At the LDA level, an isolated sheet of monoclinic In2Te5 in C2/m (1 layer) shows an electron affinity χ of 4.09 eV.
At the PBEsol level, trigonal Hf4CN3 in P-3m1 shows a bulk modulus K of 266 GPa.
According to r2SCAN+D3(BJ), a substitutional Ti impurity at the Hf site (site 2 of 2) in hexagonal ZnHf4GeC2 in P-6m2 (1 in 16) has a ΔE_sub of 0.09 eV.
According to HSE06, the (010) surface of WMo2Ge6 in Immm (16.4 Å film) has a calculated energy band gap of 0.00 eV.
At the HSE06 level, the (100) facet of tetragonal Cu3TiHf in P4/nmm (4.8 Å film) shows a calculated energy band gap of 0.00 eV.
According to PBEsol+SOC, Sb substituting for Ge in Mn2Ni3Ge in R-3m (1 in 4) has a DOS within ~0.4 eV of EF of 0.684 states/eV per atom, a cell spin magnetic moment of 34.03 μB, a maximum local spin moment of 3.637 μB and a largest single-atom μ_orb (magnitude) of 0.022 μB.
According to r2SCAN, the (10-10) surface of Nb2RuCo3 in P63/mmc (4.1 Å film) has a net magnetization of 0.78 μB per atom.
At the PBEsol level, a substitutional Cd impurity at the Sn site in ilmenite-type SnCaO3 (1 in 6) shows a cell spin magnetic moment of 2 μB and a maximum local spin moment of 0.204 μB.
At the HSE06 level, a substitutional Cs impurity at the Rb site in monoclinic ZrAg2Rb2Se2Te2 in C2 (1 in 8) shows a ΔE_sub of -0.12 eV.
At the TM level, CoRu3Ni2Ga6 in I4mm shows a calculated energy band gap of 0.00 eV.
According to PBEsol, Ru substituting for Fe in Nb2Fe3Co in R-3m (1 in 12) has an a of 4.708 Å, a unit-cell edge length c of 11.79 Å, an average distance from the dopant site to its 6 nearest neighbors of 2.421 Å and a relative change in volume per atom of 1.515 %.
According to PBEsol, tetragonal Al2Ga2Eu in I4/mmm has a net magnetization of 1.40 μB per atom. Experiment gives it a saturation moment per atom of 1.4 μB (tetragonal ordered BaAl4-type, Al on 4d and Ga on 4e, single crystal, 1.8 K, magnetisation isotherms up to 7 T).
At the HSE06 level, a substitutional Ag impurity at the Mg site (site 1 of 2) in rhombohedral ordered Mg0.5Cd0.5Te in R3m (1 in 8) shows a calculated largest gap near EF of 1.958 eV and a calculated E_LUMO − E_HOMO of 0.000 eV.
At the LDA level, a neutral missing Hg atom (next to 1 Se and 3 Te) in monoclinic Hg4Cd2Se3Te3 in Cm (36-atom cell) shows a calculated E_LUMO − E_HOMO of 0.000 eV.
According to r2SCAN, a sheet of RhTeBr has an E_vac − E_VBM of 5.67 eV.
At the r2SCAN level, NaO3 in Imm2 shows a DOS within ~0.2 eV of EF of 0.342 states/eV per atom and an average electron speed at the Fermi level of 2.197 10⁵ m/s.